Simulation summary

Crystal	Symmetry	System	Functional	Remark	Result	lab value
Co2Al5	C2/m, no. 12	-	r2SCAN	-	density of states within about 0.2 eV of the Fermi level 0.343 states/eV per atom	-
WGe2 (tungsten digermanide)	I4/mmm, no. 139	+1% axial strain along [110] at fixed cross-section	PBEsol	-	density of states within about 0.2 eV of the Fermi level 0.285 states/eV per atom; mean Fermi velocity 4.508 10⁵ m/s; energy relative to the unstrained cell 1.916 meV/atom; uniaxial stress, positive in tension 4.062 GPa	-
Pb2CGe	Fmm2, no. 42	-	SevenNet-0 (machine-learned potential)	-	volume 28.9 Å³ per atom	-
SiGe	P63mc, no. 186	-	HSE06	without LO-TO splitting	top optical phonon 422 cm⁻¹	Si0.5Ge0.5 (diamond-type random alloy, Fd-3m): highest zone-centre phonon = 490 cm⁻¹ (film, 300 K, Raman scattering)
In5AlSb6	P-4m2, no. 115	-	HSE06	-	calculated band gap 0.59 eV	-
MgZn3Te2SSe	Amm2, no. 38	-	PBEsol	-	longitudinal speed of sound in a polycrystal 4.157 km/s; transverse speed of sound in a polycrystal 2.138 km/s; elastic Debye temperature 243.0 K	-
Al2CO	R-3m	-	HSE06	-	energy of formation -1.36 eV per atom	-
Mg3HgO4	P3m1	-	r2SCAN	-	mean electron mass 0.32 electron masses	-
N2Te3O	Cc, no. 9	-	r2SCAN+D3(BJ)	doubtful: two programs disagree under rVV10	lattice constant b 9.196 Å	-
MgTe (magnesium telluride)	Cm, no. 8	-	DD-r2SCANH	-	calculated band gap 4.04 eV	MgTe (phase not stated): band gap = 3.49 eV
Ca3AlO	Pm-3m, no. 221	-	SevenNet-0 (machine-learned potential)	without LO-TO splitting	top optical phonon 231 cm⁻¹	-
NaCa2CsCl6	R3	-	PET-MAD-S 1.6+D3(BJ) (machine-learned potential)	-	shear modulus (Hill average) 10.94 GPa; Young's modulus (Hill average) 28.77 GPa; elastic constant C11 39.71 GPa; elastic constant C12 17.23 GPa; elastic constant C13 20.42 GPa; elastic constant C33 37.54 GPa	-
Hg3ZnS2Te2	Pmm2, no. 25	(001) plane strained biaxially by -1.2%	HSE06	-	calculated band gap 0.17 eV	-
CsRbAu2O4	Amm2, no. 38	-	mTASK	doubtful	hole mass (harmonic mean over directions) 2.208 m_e	-
Si3C	P3m1, no. 156	pressurized to 20 GPa	PBEsol	-	calculated band gap 0.00 eV	-
W2Ru6Al3Ga	I4mm, no. 107	-	PET-MAD-S 1.6 (machine-learned potential)	-	volume 13.8 Å³ per atom	-